Calculated properties

monoclinic Ta3NbS8 (tantalum niobium sulfide) (Cm), neutral S monovacancy (VS) (site 2 of 4), 24-atom cell, from the pure elements / DFT-LDA (remark: doubtful: it includes the strain energy of another functional's geometry) / energy of formation: 3.03 eV
rhombohedral SiTiN2 (R-3m), (11-20) facet, 5.6 Å film / DFT (PBE) / E_surf: 2.16 J/m2
Nb3Mo3C5N (P31m), Bi substituting for Nb, 11.1% Bi / r2SCAN meta-GGA / unit-cell edge length a: 5.236 Å / unit-cell edge length c: 5.746 Å / ⟨d_NN⟩ (dopant site, 6-fold coordination): 2.475 Å / change in average atomic volume: 1.957 %
rhombohedral intermetallic PdNi (R-3m), (10-10) facet, 4.6 Å film / DFT (PBEsol) / density of states within about 0.2 eV of the Fermi energy: 1.709 states/eV per atom / degree of spin polarisation around E_F: -72.87 % / highest spin magnetic moment among all atomic sites: 0.891 μ_B
trigonal ScCu2InO4 (scandium copper indium oxide) (P-3m1), neutral Sc on the Cu site (ScCu), under -1% of biaxial strain in the (0001) plane, 32-atom cell, from the pure elements / DFT (PBE) / energy of formation: -1.49 eV
trigonal CSi3 (P3m1) / r2SCAN meta-GGA / density of states within about 0.2 eV of the Fermi energy: 0.208 states/eV per atom / average v_F: 5.414 10⁵ m/s
orthorhombic Ga2AlNP2 (Imm2), (100) facet, 5.4 Å film / DFT (PBEsol) / E_surf: 1.10 J/m2
monoclinic Li3Ga2AlO6 (lithium gallium aluminum oxide) (C2/m), (010) facet, 13.0 Å film / HSE06@PBE / calculated E_g^dir: 4.434 eV
monoclinic Pb5Se4Te (C2/m), (100) facet, 12.6 Å film / DFT (PBE) / E_vac − E_VBM: 4.51 eV
ScInN2 (Pmmn), (010) surface, 6.9 Å film / r2SCAN meta-GGA / electron affinity χ: 2.59 eV
rhombohedral Mg2GaAl3O8 (magnesium gallium aluminum oxide) (R-3m), neutral Ga on the Mg site (GaMg), 28-atom cell / r2SCAN+D3(BJ) (remark: doubtful) / total spin moment m_s of the cell: 0.440 μ_B / highest spin magnetic moment among all atomic sites: 0.065 μ_B
cubic Co (Fm-3m) / DFT (PBEsol) / unit-cell edge length a: 3.462 Å / mass density: 9.437 g/cm^3 / mean nearest-neighbor separation: 2.448 Å / Co–neighbour distance averaged over the 12 closest atoms: 2.448 Å; vs expt.: a = 3.548 Å (diffraction), density 8.8 g/cm³ (fcc, 298 K)
Sn2SiGeO8 (Immm) / DFT (PBE) / bulk modulus K: 203 GPa
monoclinic Ga4Al2P3Sb2As (Cm) / DFT (PBEsol) / CBM effective mass: 0.06 m_0
Ge2AsP, Si incorporated on the As sublattice (SiAs) (site 3 of 3) in a sheet, 11.1% Si / DFT-LDA (remark: doubtful) / electron affinity χ: 5.31 eV
MnNbO4 (I-4m2) / DFT (PBE) / density of states within about 0.2 eV of the Fermi energy: 0.250 states/eV per atom / degree of spin polarisation around E_F: 80.93 % / highest spin magnetic moment among all atomic sites: 3.299 μ_B